Q: What does r2SCAN+D3(BJ) give for the rubidium platinum selenide RbPt2Se3 (space group R-3m) (remark: doubtful)?
A: The average high-frequency dielectric constant is 8.690 and the directionally averaged long-wavelength refractive index is 2.948.

Task: estimate the DFT (LDA) result for Li2Nb2Se3Te (space group P3m1) (remark: doubtful).
Answer: average high-frequency dielectric constant 14.06 and directionally averaged long-wavelength refractive index 3.750

Task: estimate the DFT-PBEsol result for MgZn4Se3Te2 (space group Cm) (-1% biaxial strain in the (001) plane) (remark: doubtful).
Answer: average high-frequency dielectric constant 7.457 and directionally averaged long-wavelength refractive index 2.731

Task: estimate the SG4 result for CdSiBr6 (space group R-3) (remark: doubtful).
Answer: average high-frequency dielectric constant 5.446 and directionally averaged long-wavelength refractive index 2.334

Task: estimate the DFT (LDA) result for HfSiS4 (space group I41/amd).
Answer: average high-frequency dielectric constant 8.757, directionally averaged long-wavelength refractive index 2.959 and optical anisotropy Δn (n_e − n_o) 0.240

Task: estimate the DFT-PBEsol result for Na2YAgIBr5 (space group P1).
Answer: average high-frequency dielectric constant 3.485 and directionally averaged long-wavelength refractive index 1.867

Q: What does DFT-r2SCAN give for CuScCl4 (space group I-4)?
A: The average high-frequency dielectric constant is 3.410, the directionally averaged long-wavelength refractive index is 1.847 and the optical anisotropy Δn (n_e − n_o) is 0.117.

Task: estimate the DFT-PBEsol result for KSbTe2 (space group C2/c) (remark: doubtful).
Answer: average high-frequency dielectric constant 9.321 and directionally averaged long-wavelength refractive index 3.053

Task: estimate the AK13 result for the cesium cadmium phosphide CsCd4P3 (space group P4/mmm) (remark: doubtful).
Answer: average high-frequency dielectric constant 7.522 and directionally averaged long-wavelength refractive index 2.743

Task: estimate the DFT-PBEsol result for the lanthanum yttrium palladium oxide LaY3Pd4O10 (space group Pm).
Answer: average high-frequency dielectric constant 7.476 and directionally averaged long-wavelength refractive index 2.734

Q: What does EV93 give for PbMgCd2TeSSe2 (space group P1)?
A: The average high-frequency dielectric constant is 6.421 and the directionally averaged long-wavelength refractive index is 2.534.

Q: What does DFT-PBEsol give for K4BrCl3 (space group Imm2)?
A: The average high-frequency dielectric constant is 2.108 and the directionally averaged long-wavelength refractive index is 1.452.

Task: estimate the DFT-PBEsol result for palladium tetrafluoride (space group Fdd2) (+1.6% biaxial strain in the (001) plane) (remark: doubtful).
Answer: average high-frequency dielectric constant 5.239 and directionally averaged long-wavelength refractive index 2.289

Q: What does DFT-PBEsol give for SnSi3Ge2N8 (space group Pm)?
A: The average high-frequency dielectric constant is 4.986 and the directionally averaged long-wavelength refractive index is 2.233.

In the lab, unstrained CdTe (F-43m) shows a thermal conductivity of 7.5 W/(m K) (300 K) and a refractive index of 2.7 (mid-IR optics). In the lab, unstrained CdTe (cubic, F-43m) shows an electronic permittivity of 7.2.
Task: estimate the DFT-r2SCAN result for zinc-blende cadmium telluride (space group F-43m) (+3.38% shear strain between [001] and [110]) (remark: doubtful).
Answer: average high-frequency dielectric constant 7.545, orientation-averaged phonon thermal conductivity at 300 K 6.306 W m⁻¹ K⁻¹, directionally averaged lattice thermal conductivity at 300 K without isotope scattering 6.435 W m⁻¹ K⁻¹ and directionally averaged long-wavelength refractive index 2.747

Q: What does DFT-r2SCAN give for Sr3STe2 (space group C2/m)?
A: The average high-frequency dielectric constant is 5.064 and the directionally averaged long-wavelength refractive index is 2.250.

Task: estimate the r2SCAN+D3(BJ) result for zircon lutetium orthovanadate (+2% uniaxial strain along [110], other dimensions held).
Answer: average high-frequency dielectric constant 4.102 and directionally averaged long-wavelength refractive index 2.025

Task: estimate the SG4 result for the rubidium sodium magnesium phosphide RbNaMg2P2 (space group P4mm) (remark: doubtful).
Answer: average high-frequency dielectric constant 6.723 and directionally averaged long-wavelength refractive index 2.593

Q: What does r2SCAN+D3(BJ)-ATM give for CsKLi2Sn2S4 (space group Cm)?
A: The average high-frequency dielectric constant is 4.576 and the directionally averaged long-wavelength refractive index is 2.139.

Q: What does DFT-r2SCAN give for LaLuCu2O2Se2 (space group P4mm) (+2% biaxial strain in the (100) plane, other dimensions held) (remark: doubtful)?
A: The average high-frequency dielectric constant is 7.291 and the directionally averaged long-wavelength refractive index is 2.700.

Task: estimate the DFT-PBEsol result for PbLaKSeTe2 (space group Cmcm) (on the lattice of PbLaAgSeTe2) (remark: doubtful).
Answer: average high-frequency dielectric constant 13.57 and directionally averaged long-wavelength refractive index 3.683

Task: estimate the AK13 result for the potassium lithium bismuth sulfide KLi2BiS4 (space group I-42m).
Answer: average high-frequency dielectric constant 4.144 and directionally averaged long-wavelength refractive index 2.036

Q: What does AM05 give for ScAlB2N4 (space group Pm)?
A: The average high-frequency dielectric constant is 6.098 and the directionally averaged long-wavelength refractive index is 2.469.

Task: estimate the DFT-r2SCAN result for Li2YScSe2S2 (space group P2/m).
Answer: average high-frequency dielectric constant 6.124 and directionally averaged long-wavelength refractive index 2.475

Q: What does r2SCAN+D4 give for the zinc indium aluminum selenide Zn3InAlSe6 (space group R3)?
A: The average high-frequency dielectric constant is 6.187 and the directionally averaged long-wavelength refractive index is 2.487.

Q: What does DFT (LDA) give for cubic perovskite rubidium magnesium chloride?
A: The average high-frequency dielectric constant is 3.022, the directionally averaged long-wavelength refractive index is 1.738 and the optical anisotropy Δn (n_e − n_o) is 0.000.

Q: What does DFT-r2SCAN give for KS (space group P63/mmc)?
A: The average high-frequency dielectric constant is 3.118 and the directionally averaged long-wavelength refractive index is 1.766.

Q: What does PBEsol+U give for Fr2CuAgO4 (space group Amm2) (remark: doubtful)?
A: The average high-frequency dielectric constant is 4.217 and the directionally averaged long-wavelength refractive index is 2.054.

Task: estimate the DFT-PBEsol result for CsK4CuO2Se (space group P4/mmm) (+1.5% uniaxial strain along [001], other dimensions held) (remark: doubtful).
Answer: average high-frequency dielectric constant 3.465 and directionally averaged long-wavelength refractive index 1.861

Task: estimate the AK13 result for SrCa3Te2S2 (space group Cmmm) (-1.5% biaxial strain in the (001) plane).
Answer: average high-frequency dielectric constant 4.673 and directionally averaged long-wavelength refractive index 2.162

Q: What does DFT (LDA) give for CsRbHOCl (space group P1)?
A: The average high-frequency dielectric constant is 2.570 and the directionally averaged long-wavelength refractive index is 1.603.

Task: estimate the DFT-PBEsol result for the potassium thallium iodide KTlI2 (space group R3m).
Answer: average high-frequency dielectric constant 4.141, directionally averaged long-wavelength refractive index 2.035 and optical anisotropy Δn (n_e − n_o) -0.019